{"compound": "trigonal In₃AsSb₂", "space_group": "P-3m1, No. 164", "method": "MN12-SX", "calculated bandgap [eV]": 0.00}
{"compound": "orthorhombic Pd₅Pt₆Si", "space_group": "Cmmm, No. 65", "method": "DFT-r2SCAN", "calculated bandgap [eV]": 0.00}
{"compound": "Xe", "space_group": "Fm-3m", "method": "HISS+SOC", "calculated bandgap [eV]": 7.39, "experimental value": "Xe (solid, Fm-3m): band gap 9.33 eV"}
{"compound": "Nb2BiS6", "space_group": "C2/m", "system": "-1.5% biaxial strain in the (001) plane", "method": "DFT-HSE06", "calculated bandgap [eV]": 0.00}
{"compound": "rhombohedral AlCuTe₂", "space_group": "R3m, No. 160", "method": "WC", "calculated bandgap [eV]": 0.00, "experimental value": "AlCuTe2 (I-42d): band gap 2.06 eV"}
{"compound": "rhombohedral SiSb₂Te₄", "space_group": "R3m, No. 160", "system": "ordered, space group R3m, 30% unlike pairs", "method": "rev-vdW-DF2", "remark": "doubtful: the gap is so narrow that the bands may be crossed or inverted", "calculated bandgap [eV]": 0.02}
{"compound": "SnGe2SSe5", "space_group": "Cm", "system": "+2.4% biaxial strain in the (001) plane, other dimensions held", "method": "rev-vdW-DF2", "remark": "doubtful: the gap is so narrow that the bands may be crossed or inverted", "calculated bandgap [eV]": 0.03}
{"compound": "SnS2", "space_group": "Fd-3m", "system": "+3.6% shear strain between [001] and [110]", "method": "DD-r2SCANH", "calculated bandgap [eV]": 2.28, "experimental value": "unstrained SnS2 (P-3m1): optical gap 2.29 eV (300 K, piezoreflectance)"}
{"compound": "HfCrAl6", "space_group": "P4/mmm", "method": "DFT-HSE06", "calculated bandgap [eV]": 0.00}
{"compound": "tetragonal BiAl₃Te₂", "space_group": "I4/mmm, No. 139", "method": "DFT-HSE06", "calculated bandgap [eV]": 0.00}
{"compound": "trigonal AlGa₄BAs₆", "space_group": "P3m1, No. 156", "method": "r2SCAN0", "calculated bandgap [eV]": 1.62}
{"compound": "SiSn", "space_group": "P3m1", "system": "-2.25% biaxial strain in the (0001) plane", "method": "TASK", "calculated bandgap [eV]": 0.93}
{"compound": "orthorhombic FeTeMoO₆", "space_group": "P2₁2₁2, No. 18", "method": "rVV10", "remark": "not the ground state", "calculated bandgap [eV]": 0.15}
{"compound": "C4H6N4O3S2", "space_group": "P-1", "method": "DD-r2SCANH", "calculated bandgap [eV]": 6.13}
{"compound": "hexagonal SnZn₂Pt", "space_group": "P6₃/mmc, No. 194", "method": "DFT (LDA)", "calculated bandgap [eV]": 0.00}
{"compound": "orthorhombic YCl₃", "space_group": "Pmmn, No. 59", "method": "DD-r2SCANH", "calculated bandgap [eV]": 7.06}